Computed values

- Au1 O1 Rb3 (Cmcm), spin-restricted: r²SCAN mean atomic volume 32 Å^3/atom [expt.: Au1 O1 Rb3 (Pm-3m): volume = 33.29 Å³/atom (diffraction)]
- Rb2Be2PtSe4 (C2/m): r2SCAN+rVV10 mean atomic volume 24 Å^3/atom
- Ag1 Au1 S1 (Cmcm): r2SCAN+rVV10 mean atomic volume 20 Å^3/atom
- Au1 F4 Tl1 (P3_1): r²SCAN mean atomic volume 19 Å^3/atom
- CsKMn2P2 (P4/nmm): r²SCAN mean atomic volume 25 Å^3/atom
- Cu1 K2 P1 (Cmcm): GGA-PBE mean atomic volume 27 Å^3/atom
- F6 Mg1 Mn2 (C2/m): GGA-PBE mean atomic volume 13 Å^3/atom
- B4 Fe3 Mn1 (Pm): GGA-PBE mean atomic volume 8 Å^3/atom